{"compound": "NiCuAl₂", "space_group": "P6̄m2", "method": "EAM (force field)", "remark": "doubtful: it relaxed to a cell whose proportions differ from the given one's by over 8%", "volume [Å3/atom]": 14.1}
{"compound": "HfTiZnIn", "space_group": "P4mm", "method": "DFT-PBEsol", "volume [Å3/atom]": 17.9}
{"compound": "Cu6SnWS8", "space_group": "F-43m", "method": "PET-MAD-S 1.6 (machine-learned potential)", "volume [Å3/atom]": 19.7}
{"compound": "LuInSe₂", "space_group": "Amm2", "method": "DFT-HSE06", "volume [Å3/atom]": 23.6}
{"compound": "InAlSb₂", "space_group": "P4̄m2", "system": "+1.6% biaxial strain in the (001) plane", "method": "PET-MAD-S 1.6+D3(BJ) (machine-learned potential)", "volume [Å3/atom]": 32.1}
{"compound": "Y₂Sc₂Se₃S", "space_group": "Pm", "system": "-2% biaxial strain in the (001) plane", "method": "HISS", "volume [Å3/atom]": 20.8}
{"compound": "YCu₂Si₂", "space_group": "I4/mmm", "method": "DFT-PBEsol", "volume [Å3/atom]": 15.3}
{"compound": "PdPt₄Ag₄", "space_group": "I4/mmm", "method": "DFT-PBEsol", "volume [Å3/atom]": 15.5}
{"compound": "KHS", "space_group": "P2₁/m", "system": "-1.2% biaxial strain in the (001) plane", "method": "DFT (LDA)", "remark": "doubtful: it relaxed to a cell whose proportions differ from the given one's by over 8%", "volume [Å3/atom]": 20.2}
{"compound": "Hf3Al2B4", "space_group": "R32", "system": "+0.8% uniaxial strain along [1-100]", "method": "HISS", "volume [Å3/atom]": 12.3}
{"compound": "Ag₃Sb", "space_group": "Pmmn", "system": "+1.5% biaxial strain in the (010) plane", "method": "DFT-PBEsol", "volume [Å3/atom]": 18.9, "observed": "unstrained Ag3Sb (Pmmn): volume 19.03 Å³/atom (diffraction)"}
{"compound": "TlSbTe₂", "space_group": "R3m", "method": "DFT-PBEsol", "volume [Å3/atom]": 32.8, "observed": "TlSbTe2 (R-3m): volume 32.93 Å³/atom (diffraction)"}